With HISS, we obtain for ScCuAl$_{4}$Ge$_{2}$ [R$\bar{3}$m] ([0001], [11$\bar{2}$0] shear strain component = +1.2%) a calculated band gap of 0.0 eV.

With DFT-HSE06, we obtain for Hg8Se3Te5 [P3m1] a calculated band gap of 0.0 eV.

Calculations on BiSbTe$_{2}$Se$_{2}$ [Cm] (pressure: 1 GPa) with DFT-PBEsol (remark: doubtful: the cells may differ in a second way, such as a distortion that only some of them made, so their differences needn't come from the stated change) yield a calculated band gap of 0.0 eV.

With sX-LDA, we obtain for MgGeZnSe$_{3}$ [P3m1] (at the lattice parameters of MgSnZnSe$_{3}$) a calculated band gap of 0.5 eV.

Calculations on Sc$_{2}$PtCoGa$_{4}$ [Amm2] with DFT-r2SCAN yield a calculated band gap of 0.0 eV.

Calculations on Mn3Fe3Co2Ni4 [P2/m] with DFT-r2SCAN yield a calculated band gap of 0.0 eV.

Calculations on Ag$_{3}$TlZrS$_{4}$ [P$\bar{4}$3m] (+1% equibiaxial strain in (001), other strain components zero) with DD-PBE0 yield a calculated band gap of 3.1 eV.

Calculations on Ag$_{2}$CdZn$_{3}$Ga$_{2}$S$_{8}$ [P1] (pressure: 6 GPa) with DFT-HSE06 yield a calculated band gap of 2.9 eV.

With mBEEF, we obtain for C2Sb2O6S2 [C2/c] (at 6 GPa) a calculated band gap of 2.0 eV.

With DFT-HSE06, we obtain for PbCd$_{2}$Se$_{2}$Te [P3m1] (at the lattice parameters of PbSn$_{2}$Se$_{2}$Te) a calculated band gap of 0.7 eV.

With GW (G0W0 from PBEsol), we obtain for PbSnTe$_{2}$ [Amm2] a calculated band gap of 0.3 eV.

With optB88-vdW, we obtain for Rh$_{5}$Fe [P4/mmm] (remark: not the ground state) a calculated band gap of 0.0 eV.

With DFT (LDA), we obtain for TlAgCdS2 [P2/c] (on the lattice of KAgCdS2) a calculated band gap of 1.2 eV.

With B1WC, we obtain for Cd$_{2}$HgZnTe$_{4}$ [Cm] ([001], [010] shear strain component = +4.5%) a calculated band gap of 1.0 eV.

Calculations on Sb$_{2}$Sc$_{2}$Se$_{3}$Te$_{3}$ [R3m] (under biaxial strain of -1% in the (0001) plane) with DFT (LDA) yield a calculated band gap of 0.3 eV.

With rev-vdW-DF2, we obtain for MnPd5As [P4/mmm] (spins 120° spiral) a calculated band gap of 0.0 eV.

Calculations on C$_{6}$H$_{9}$N$_{3}$S$_{2}$ [P2$_{1}$] (under biaxial strain of +2.4% in the (001) plane) with HSE06+D3(BJ) yield a calculated band gap of 3.0 eV.

With DFT-PBEsol, we obtain for SnPb$_{9}$Si$_{2}$ [P$\bar{4}$m2] a calculated band gap of 0.0 eV.

With r²SCAN+SOC, we obtain for ordered Zr$_{0.25}$Ti$_{0.75}$S$_{2}$ [C2/m] a calculated band gap of 0.3 eV.

With HSE06+D3, we obtain for C$_{6}$H$_{14}$N$_{4}$O$_{6}$ [P2$_{1}$/c] (under biaxial strain of +4.5% in the (100) plane) a calculated band gap of 4.7 eV.

With evGW0@r²SCAN, we obtain for Na$_{2}$H$_{4}$AlO$_{4}$Cl [P4/nmm] a calculated band gap of 8.3 eV.

With BLYP, we obtain for Ba$_{2}$SrRhSe$_{6}$ [Fm$\bar{3}$m] a calculated band gap of 0.0 eV.

Calculations on Pt$_{3}$S$_{2}$Se$_{2}$Te$_{2}$ [P3m1] with r²SCAN+rVV10 yield a calculated band gap of 0.0 eV.

With DFT-r2SCAN, we obtain for Pt5CuP [P4/mmm] (+2.4% uniaxial strain along [100]) a calculated band gap of 0.0 eV.

Calculations on Fe$_{7}$Pt$_{3}$PdNi$_{3}$ [P4mm] (at the lattice parameters of Fe$_{7}$Co$_{3}$PdNi$_{3}$) with DFT-r2SCAN (remark: doubtful: it relaxed to a cell whose proportions differ from the given one's by over 8%) yield a calculated band gap of 0.0 eV.

With DFT-HSE06, we obtain for Ta2HfC [P63/mmc] (at 15 GPa) a calculated band gap of 0.0 eV.

Calculations on carbon disulfide (CS$_{2}$) [Cmce] (pressure: 1 GPa) with MS1 yield a calculated band gap of 3.3 eV.

With HSE12s, we obtain for Ca$_{2}$LiZn$_{3}$Al$_{4}$ [P$\bar{4}$m2] a calculated band gap of 0.0 eV.

With r²SCAN0, we obtain for AlGeTaO₆ [P4₂nm, tetragonal] (+3% uniaxial deformation along [001], cell otherwise fixed) a calculated band gap of 4.7 eV.

With DFT-HSE06, we obtain for CaMn$_{2}$O$_{5}$ [Pmmn] (+1% [001] uniaxial strain) a calculated band gap of 1.6 eV.

Calculations on ordered Cd$_{0.8}$Zn$_{0.2}$O [R3m] (pressure: 8 GPa) with WC yield a calculated band gap of 0.0 eV. Experimentally, Cd0.8Zn0.2O (alloy, Fm-3m) has an optical gap of 2.52 eV (film, Optical gap).

Calculations on C$_{10}$H$_{10}$O$_{4}$S$_{2}$ [P$\bar{1}$] with HSE06+D3 yield a calculated band gap of 3.9 eV.